Computed values

* KYS2 (R-3m), +0.5% uniaxial strain along [11-20]: WC cell volume per atom 25.2 Å3/atom [experimental value: unstrained KYS2 (R-3m): volume = 25.54 Å³/atom (293 K, diffraction)]
* rhombohedral AlZnScO4 (R3m, no. 160): GGA-PBEsol cell volume per atom 11.3 Å3/atom
* cubic perovskite NbSrO3 (Pm-3m, no. 221), (001) plane strained biaxially by -2.4%: GGA-PBEsol cell volume per atom 12.7 Å3/atom [experimental value: unstrained NbSrO3 (Pnma): volume = 13.07 Å³/atom (diffraction)]
* orthorhombic Sn8AuSb (C222, no. 21), (001) plane strained biaxially by +0.75%: PET-OMAD-S (machine-learned potential) cell volume per atom 26.7 Å3/atom
* cubic Co6IrMn4Si6 (Im-3m, no. 229): GGA-PBE cell volume per atom 12.2 Å3/atom
* cubic niobium arsenide (NbAs) (Fm-3m, no. 225): GGA-PBEsol cell volume per atom 17.7 Å3/atom [experimental value: NbAs (I41md): volume = 17.39 Å³/atom (diffraction)]
* Nb3W3C2N4 (Cm), +0.75% biaxial strain in the (001) plane: r²SCAN cell volume per atom 10.6 Å3/atom
* TiTaAl2 (Pmmm): GGA-PBE cell volume per atom 16.5 Å3/atom